DFT results

1. Y4AsSb2Se (space group Imma), ordering with Imma symmetry, 62% of pairs unlike: HSE06 N(E) within ~0.4 eV of EF 0.221 states/eV per atom
2. LaLu2O4 (space group Cmcm): rVV10 N(E) within ~0.4 eV of EF 0.253 states/eV per atom
3. C10H4Bi2S2 (space group P2_1/c): r2SCAN+D3(BJ) N(E) within ~0.4 eV of EF 0.088 states/eV per atom
4. Al3Ag4Co (space group R3m), magnetic moments reversed on every other (0001) plane: r2SCAN N(E) within ~0.4 eV of EF 0.364 states/eV per atom, largest single-site spin moment (m_max) 1.158 Bohr magnetons, energy relative to the ferromagnetically initialized state 5.16 meV per Co atom
5. AgCuBa4Sb2O8 (space group I4/mmm): PBEsol N(E) within ~0.4 eV of EF 0.319 states/eV per atom
6. Ca3Sb2P (space group P-62m): PBEsol (remark: doubtful) N(E) within ~0.4 eV of EF 0.178 states/eV per atom
7. Ti6C3S2 (space group C2/m), +2% biaxial (100) strain at constant perpendicular cell length: r2SCAN N(E) within ~0.4 eV of EF 0.514 states/eV per atom, elastic strain energy 11.34 meV atom⁻¹, average in-plane stress (σxx + σyy)/2 (tensile > 0) 6.580 GPa
8. PdHf (space group Pmma): WC N(E) within ~0.4 eV of EF 0.887 states/eV per atom
9. Al2B5N4As3 (space group R3m): GFN1-xTB (tight binding) N(E) within ~0.4 eV of EF 0.093 states/eV per atom
10. Pb4Ge7C5 (space group Pm), at a pressure of 10 GPa: PBEsol N(E) within ~0.4 eV of EF 0.269 states/eV per atom
11. MnN (space group I4/mmm): PBEsol+SOC N(E) within ~0.4 eV of EF 0.544 states/eV per atom, largest single-site spin moment (m_max) 2.898 Bohr magnetons, maximum magnitude of the site-projected orbital moment 0.003 Bohr magnetons [observed: MnN (theta-MnN, tetragonally distorted NaCl type, I4/mmm): ordered moment 3.3 μB (for Mn, 300 K, neutron powder diffraction)]
12. InAl3Ru2Ag (space group Amm2): PBEsol N(E) within ~0.4 eV of EF 0.425 states/eV per atom